Simulation summary

| Formula | Space group | System | Method | Result | observed |
|---|---|---|---|---|---|
| NiFeS₄ | P2₁/c | - | DFT (PBE) | ΔEf -0.37 eV atom⁻¹ | - |
| CsFeCrO4 | Pna21 | - | r2SCAN+U | mean atomic volume 18.3 Å³/atom | - |
| PdRuO₄ | Cmmm | - | DFT (r2SCAN) | net magnetization 0.00 μ_B/atom | - |
| RbClO₄ | C2/m | - | DFT (r2SCAN) | net magnetization 0.00 μ_B/atom | - |
| CuAu₃S₂ | R3̄m | - | DFT (r2SCAN) | ΔEf -0.12 eV atom⁻¹ | - |
| CeSn₃ | Pm3̄m | - | DFT (r2SCAN) | mean atomic volume 26.6 Å³/atom | volume 26.14 Å³/atom (diffraction) |
| ZrNiSi | Pnma | - | DFT (r2SCAN) | net magnetization 0.00 μ_B/atom | - |
| PdF₄ | Fdd2 | - | r2SCAN+rVV10 | shear modulus of elasticity 24 GPa; E 62 GPa | - |
| CsGeF₅ | P6₃/m | - | DFT (PBE) | net magnetization 0.00 μ_B/atom | - |
| Ta₂VRh | Fm3̄m | - | DFT (r2SCAN) | net magnetization 0.00 μ_B/atom | - |
| KPd₃Pb₅ | P6/mmm | - | DFT (r2SCAN) | ΔEf -0.24 eV atom⁻¹ | - |
| Na₃YBr₆ | P3̄1c | - | DFT (PBE) | ΔEf -1.72 eV atom⁻¹ | - |
| RbNaPtAs₂ | Cmme | - | r2SCAN with spin-orbit coupling | r2SCAN spin splitting at the valence band maximum 0.000 meV; r2SCAN Rashba coefficient αR at the valence band maximum 0.00 eV Å; CBM spin splitting (r2SCAN) 0.000 meV; Rashba parameter at the conduction band minimum (r2SCAN) 0.00 eV Å; valley splitting Δv of the valence band edge at the r²SCAN level 0.000 meV | - |
| LiN₃ | R3̄m | - | DD-r2SCANH | energy by which the lowest direct gap exceeds the band gap with the DD-r2SCANH functional 0.62 eV | - |
| BaMg₂O₃ | Immm | - | DFT (r2SCAN) | net magnetization 0.00 μ_B/atom | - |
| Ni₃Be₂Sb₂ | R3̄m | non-spin-polarized | r2SCAN+rVV10 | crystal density 6.84 g/cm^3; cohesive energy of the solid 4.28 eV atom⁻¹; DOS at the Fermi level 0.337 per eV per atom | - |
| YCo2Si2 | I4/mmm | - | DFT (PBE) | crystal density 5.95 g/cm^3; energy relative to competing phases -84 meV/atom; cohesive energy of the solid 5.50 eV atom⁻¹; DOS at the Fermi level 0.56 per eV per atom | - |
| Li₅Mn₂AgP₄ | I4̄ | - | DFT (r2SCAN) | crystal density 3.19 g/cm^3; energy relative to competing phases 55 meV/atom; cohesive energy of the solid 3.18 eV atom⁻¹; DOS at the Fermi level 0.22 per eV per atom | - |
| NaMoS2 | P-1 | - | hybrid DFT (HSE06) | theoretical min. direct gap 1.51 eV | - |
| RbPt₂B₂ | Fddd | - | DFT (r2SCAN) | ΔEf -0.16 eV atom⁻¹ | - |
| ordered Na₀.₅Li₀.₅CO₂ | P1 | - | hybrid DFT (HSE06) | theoretical min. direct gap 5.41 eV; crystal density 2.08 g/cm^3; energy relative to competing phases 73 meV/atom | - |
| Na2HgTe | Fm-3m | - | DFT (r2SCAN) | theoretical band-gap energy 1.17 eV | - |
| LaGd₇Be₄O₁₆ | P1 | - | DFT (r2SCAN) | ΔEf -3.46 eV atom⁻¹ | - |
| Cs₂Mn₃Te₄ | Ibam | - | DFT (r2SCAN) | mean atomic volume 36.0 Å³/atom | volume 35.18 Å³/atom (108 K, diffraction) |
| CsCo2F7 | P2/c | - | r2SCAN+U | site magnetic moment (max.) 3.09 Bohr magnetons; magnetisation μ0M 0.00 T; magnetic energy difference ΔE = E_other − EFM (lowest-energy other order) -126 meV per magnetic atom | - |
| Na₂FeO₃ | C2/m | - | r2SCAN+U | theoretical min. direct gap 1.20 eV | - |
| Th₂ReOs₃ | R3̄m | - | DFT (r2SCAN) | shear modulus of elasticity 45 GPa; E 127 GPa | - |
| α-P₄S₄ | - | - | r2SCAN+D4 | crystal lattice energy 106.8 kJ mol⁻¹ | - |
| LiYTeSe | R3m | - | DFT (r2SCAN) | mean atomic volume 26.0 Å³/atom | - |
| Ag₃F₈ | P1̄ | - | hybrid DFT (HSE06) | site magnetic moment (max.) 0.62 Bohr magnetons; magnetisation μ0M 0.06 T | - |
| Mn5Co3Sb4 | P-43m | - | DFT (r2SCAN) | ΔEf -0.13 eV atom⁻¹ | - |
| Li₇Mg₂F₁₁ | P1 | - | DFT (r2SCAN) | net magnetization 0.00 μ_B/atom | - |